DFT results

1. AuBi2Sb (space group R-3m), neutral Sb vacancy (VSb), 28-atom supercell, referenced to the pure elements: N12 (remark: doubtful: it includes the strain energy of another functional's geometry) defect formation energy 0.40 eV
2. InTe (space group Fm-3m), neutral Te vacancy (VTe), 32-atom cell, In-rich growth conditions: DFT (PBEsol) (remark: doubtful: a reported test of magnetic order or of stability may not show what is said of it) defect formation energy 0.93 eV
3. Ti2NbRu6Al3 (space group P-3m1), Nb-site Mn (MnNb), 1/4 substitution: r2SCAN meta-GGA lattice parameter along the a axis 4.291 Å, length of lattice vector c 10.52 Å, average distance from the impurity site to the 8 nearest atoms 2.591 Å, relative variation of the volume per atom -0.833 %
4. CaZn2GaAl (space group Imm2), (100) surface, 6.1 Å film: HSE06 hybrid DFT computed bandgap energy 0.00 eV
5. AuAsO4 (space group I-4), neutral O interstitial (O_i), 48-atom supercell: Hartree-Fock computed largest spacing between adjacent energy levels near the Fermi level 12.50 eV, computed energy of the lowest unoccupied state relative to the highest occupied state 12.50 eV
6. Y4AlSe2 (space group P21/m), neutral Al vacancy (VAl), 28-atom supercell: DFT (PBEsol) (remark: doubtful: it relaxed to a cell whose proportions differ from the given one's by over 8%) average DOS within approximately ±0.4 eV of the Fermi level 0.757 states/eV per atom
7. RbO8 (space group P4/mmm), neutral H interstitial, 36-atom cell, O-rich: SOGGA (remark: doubtful: it includes the strain energy of another functional's geometry) defect formation energy 2.65 eV
8. RuIr3Si2 (space group Pmc21), Si-site Ni (NiSi) (10-fold site), 25% Ni doping: HSE06 hybrid DFT average DOS within approximately ±0.4 eV of the Fermi level 0.477 states/eV per atom
9. Y9Al3N2 (space group P-3m1), neutral Y vacancy (VY) (13-fold site), 28-atom supercell, referenced to the pure elements: DFT (PBEsol) defect formation energy 2.06 eV
10. ilmenite NiTiO3 (space group R-3): PET-OMat-S (machine-learned potential) (remark: not the ground state) volume per atom 10.4 Å³/atom; vs expt.: volume 10.08 Å³/atom (diffraction)
11. Ta3Mo4Cr (space group P4/mmm), Co substituting for Cr, 1 in 4: r2SCAN meta-GGA substitutional energy 0.27 eV
12. Ni5In3Sn2 (space group Cmcm), (110) surface, 7.9 Å film: r2SCAN meta-GGA average DOS within approximately ±0.2 eV of the Fermi level 0.559 states/eV per atom